Calculated properties

Crystal & Symmetry & Case & Functional & Calculated smallest valence-to-conduction band gap at the same k-point [eV] & expt. \\
\hline
ordered Ge$_{1.5}$Si$_{1.5}$N$_{4}$ & P$\bar{6}$, #174 & under biaxial strain of -2.25% in the (0001) plane & HSE06@PBE & 4.892 & - \\
CaLaAlO$_{4}$ & I4mm, #107 & - & r²SCAN+rVV10 & 3.853 & - \\
Na$_{2}$LiAg$_{2}$F$_{5}$ & Imm2, #44 & - & HSE06@PBE & 3.275 & - \\
AgAuO & Cmme & +2.4% uniaxial strain along [100] & PBE0@PBE & 2.445 & - \\
ordered GeS$_{0.5}$Se$_{0.5}$ & Pmn2$_{1}$, #31 & - & hybrid DFT (HSE06) & 1.704 & GeS0.5Se0.5 (alloy, Pnma): smallest direct gap 1.38 eV (polarised absorption and photoreflectance) \\
GaP & R$\bar{3}$m, #166 & +3.6% biaxial strain parallel to (0001), zero out-of-plane strain & HSE06@PBE & 1.531 & unstrained GaP (zincblende, F-43m): smallest direct gap 2.8 eV (Γ15v to Γ1c) \\
InAlPSb & R3m, #160 & - & HSE06@PBE & 0.741 & - \\
In$_{2}$GaP$_{3}$ & P3m1, #156 & - & HSEsol & 1.351 & - \\